With LDA, we obtain for CdMnS2 (space group Cm) (+1% biaxial strain in the (100) plane, other dimensions held) a net moment of 0.0 μB/atom.
Calculations on the manganese gold silicide Mn$_{2}$Au$_{5}$Si (space group Pbam) with MS0 yield a net moment of 1.1 μB/atom.
With PBEsol, we obtain for the uranium silver phosphide UAgP$_{2}$ (space group I4/mmm) a net moment of 0.4 μB/atom.
With r2SCAN, we obtain for the potassium yttrium nickel chloride KYNiCl$_{6}$ (space group P312) a net moment of 0.2 μB/atom.
Calculations on intermetallic EuHg (space group Pm-3m) (starting from the orthorhombic Pnma phase) with PBEsol yield a net moment of 3.5 μB/atom.
Calculations on Zr3CrAl2C2 (space group P3m1) with PBEsol yield a net moment of 0.1 μB/atom.
Calculations on lanthanum vanadium trioxide (space group C2/m) with r2SCAN yield a net moment of 0.0 μB/atom.
Calculations on the iron cobalt boride FeCo$_{2}$B (space group Pnma) with r2SCAN yield a net moment of 1.3 μB/atom.
As measured, Fe3Ge (ε (hexagonal), P63/mmc) has a saturation moment per atom of 1.65 μB. With PBEsol, we obtain for Fe3Ge (space group Pm-3n) a net moment of 1.7 μB/atom.
With optB88-vdW+SOC, we obtain for the cobalt nickel germanide CoNi$_{2}$Ge (space group P4/mmm) a net moment of 0.2 μB/atom.
Experiment gives FePt3 (disordered, Fm-3m) at ambient pressure a saturation moment per atom of 1 μB (disordered by plastic deformation, 24.9 at.% Fe). Calculations on L12 FePt3 (space group Pm-3m) (at 2.5 GPa) with PBEsol (remark: not the ground state) yield a net moment of 1.1 μB/atom.
Calculations on FeCoMn4 (space group P21/m) (on the lattice of FeCoNi4) with PBEsol (remark: doubtful) yield a net moment of 0.1 μB/atom.
Calculations on the cesium dysprosium oxide CsDyO$_{2}$ (space group R-3m) with PBEsol yield a net moment of 1.2 μB/atom.
Calculations on Co$_{3}$Ge$_{2}$S$_{2}$ (space group R-3m) (sheared by +2.25% between the [0001] and [1-100] axes) with LDA yield a net moment of 0.1 μB/atom.
With r2SCAN, we obtain for the magnesium ruthenium iron oxide Mg$_{2}$RuFeO$_{6}$ (space group R3) (ordered R3 structure with 23% unlike-atom pairs) (remark: doubtful) a net moment of 0.5 μB/atom.
With PBEsol, we obtain for CuCo5 (space group Cmmm) a net moment of 1.3 μB/atom.
With rev-vdW-DF2, we obtain for CrP$_{2}$Se$_{6}$ (space group R3) (+3% biaxial strain in (0001), no Poisson relaxation) a net moment of 0.2 μB/atom.
In experiments on unstrained MnCo2Si (Fm-3m), the saturation moment per atom is 1.225 μB. With PBEsol+SOC, we obtain for Heusler MnCo$_{2}$Si (space group Fm-3m) ((111)-plane biaxial strain: -2%) a net moment of 1.2 μB/atom.
Calculations on intermetallic V$_{3}$FeCo$_{4}$ (space group I4/mmm) with PBEsol yield a net moment of 0.0 μB/atom.
With PBEsol, we obtain for HgCoC$_{4}$N$_{4}$Se$_{4}$ (space group I-4) ((001)-plane biaxial strain: -0.8%) (remark: doubtful: it relaxed to a cell whose proportions differ from the given one's by over 8%) a net moment of 0.2 μB/atom.
Calculations on VTi$_{3}$S$_{4}$Te$_{4}$ (space group P3m1) with r²SCAN+rVV10 yield a net moment of 0.1 μB/atom.
With LDA, we obtain for Sr2HfNiO6 (space group P4/mmm) (-0.75% biaxial strain in the (110) plane) a net moment of 0.0 μB/atom.
With SCAN+rVV10, we obtain for Co4Pd4Pt5 (space group I4/m) a net moment of 0.8 μB/atom.
With PBEsol, we obtain for Lu2IrCo (space group P4/mmm) (on the lattice of Sc2IrCo) a net moment of 0.1 μB/atom.
With optPBE-vdW, we obtain for plutonium(III) oxysulfide (space group P-3m1) (+2.4% strain along the [0001] axis, no transverse cell relaxation) a net moment of 2.0 μB/atom.
With BEEF-vdW, we obtain for intermetallic Fe$_{5}$Co$_{2}$Ni (space group I4/mmm) ((001)-plane biaxial strain: -1%) a net moment of 2.2 μB/atom.
With PBEsol, we obtain for intermetallic NbV$_{2}$Sn$_{6}$ (space group C222) a net moment of 0.1 μB/atom.
Calculations on the vanadium tungsten oxide V$_{2}$W$_{3}$O$_{12}$ (space group Pbcn) with AM05 yield a net moment of 0.2 μB/atom.
Calculations on K4NiO4 (space group C2/m) (spins alternating (110) planes) with r2SCAN yield a net moment of 0.0 μB/atom.
With rev-vdW-DF2, we obtain for V$_{2}$SSe$_{3}$ (space group Pmn2$_{1}$) ((001)-plane biaxial strain: +3%) a net moment of 0.2 μB/atom.
With revPBE0, we obtain for C$_{4}$H$_{24}$Cl$_{2}$N$_{8}$NiO$_{8}$Se$_{4}$ (space group P-1) a net moment of 0.0 μB/atom.
Calculations on the gadolinium nickel gallium germanide Gd$_{2}$Ni$_{8}$GaGe (space group Immm) with PBEsol yield a net moment of 1.2 μB/atom.